DFT results

Within PBE+U, SrEuSn3 (space group Pnna) is found to have a lattice parameter along the a axis of 16.04 angstrom, a unit cell dimension b of 6.591 angstrom and a unit-cell parameter c of 6.577 angstrom.
Ir5PtW6 (space group Pmm2, No. 25) (at 2.5 GPa) was studied in r²SCAN, where its lattice parameter along the a axis equals 2.757 angstrom, its unit cell dimension b equals 13.38 angstrom, its unit-cell parameter c equals 4.846 angstrom, its density ρ equals 20.99 g cm⁻³, its nearest-neighbor distance averaged over all atoms equals 2.717 angstrom and its shortest Ir nearest-neighbour distance equals 2.692 angstrom.
AlGaIn4N6 (space group Cm, No. 8) (-2% uniaxial strain along [001]) was studied in PBEsol, where its lattice parameter along the a axis equals 12.55 angstrom, its unit cell dimension b equals 3.414 angstrom, its unit-cell parameter c equals 7.973 angstrom, its density ρ equals 6.426 g cm⁻³, its nearest-neighbor distance averaged over all atoms equals 2.027 angstrom and its shortest N nearest-neighbour distance equals 1.909 angstrom.
Within PBEsol, sodium plumbite (space group P2_12_12_1, No. 19) is found to have a lattice parameter along the a axis of 5.030 angstrom, a unit cell dimension b of 6.753 angstrom, a unit-cell parameter c of 9.823 angstrom, a density ρ of 5.678 g cm⁻³ and a nearest-neighbor distance averaged over all atoms of 2.219 angstrom.
AgCu2In (space group F-43m, No. 216) was studied in PBEsol, where its lattice parameter along the a axis equals 6.234 angstrom, its density ρ equals 9.592 g cm⁻³ and its nearest-neighbor distance averaged over all atoms equals 2.699 angstrom.
Within r²SCAN, TaMoNbWN4 (space group Pmm2) is found to have a lattice parameter along the a axis of 2.869 angstrom, a unit cell dimension b of 2.907 angstrom, a unit-cell parameter c of 10.07 angstrom, a density ρ of 12.05 g cm⁻³, a nearest-neighbor distance averaged over all atoms of 2.194 angstrom and a shortest Nb nearest-neighbour distance of 2.204 angstrom.
Within r²SCAN, cubic caesium tin bromide (space group Pm-3m, No. 221) is found to have a lattice parameter along the a axis of 5.842 angstrom, a density ρ of 4.093 g cm⁻³ and a nearest-neighbor distance averaged over all atoms of 3.163 angstrom. When it is measured, a = 5.804 Å (powder, 300 K).
RuMn3O8 (space group Pm) (-0.8% uniaxial strain along [100]) was studied in PBE (remark: not the ground state; doubtful), where its lattice parameter along the a axis equals 4.697 angstrom, its unit cell dimension b equals 2.904 angstrom, its unit-cell parameter c equals 9.392 angstrom, its density ρ equals 5.105 g cm⁻³, its nearest-neighbor distance averaged over all atoms equals 1.909 angstrom and its shortest Ru nearest-neighbour distance equals 1.941 angstrom.
Within PBEsol, AlAsInP (space group P3m1, No. 156) (+1% biaxial strain in the (0001) plane) is found to have a lattice parameter along the a axis of 4.119 angstrom, a unit-cell parameter c of 6.661 angstrom, a density ρ of 4.202 g cm⁻³, a nearest-neighbor distance averaged over all atoms of 2.445 angstrom, a shortest In nearest-neighbour distance of 2.537 angstrom and a first-shell In bond distance (max.) of 2.638 angstrom.
Sc2GaAlN4 (space group P4/mmm) was studied in PBEsol, where its lattice parameter along the a axis equals 3.060 angstrom, its unit-cell parameter c equals 8.717 angstrom, its density ρ equals 4.935 g cm⁻³ and its nearest-neighbor distance averaged over all atoms equals 2.137 angstrom.
CdZnS2 (space group P-4m2) (+2.25% biaxial strain in the (001) plane) was studied in PBEsol, where its lattice parameter along the a axis equals 4.022 angstrom, its unit-cell parameter c equals 5.484 angstrom, its density ρ equals 4.528 g cm⁻³, its nearest-neighbor distance averaged over all atoms equals 2.396 angstrom, its shortest Cd nearest-neighbour distance equals 2.518 angstrom and its first-shell Cd bond distance (max.) equals 2.518 angstrom.
A sheet of MoSSe was studied in r²SCAN, where its lattice parameter along the a axis equals 3.250 angstrom, its nearest-neighbor distance averaged over all atoms equals 2.451 angstrom, its thickness t measured between outermost atomic centres equals 3.206 angstrom, its shortest S nearest-neighbour distance equals 2.414 angstrom and its first-shell S bond distance (max.) equals 2.414 angstrom.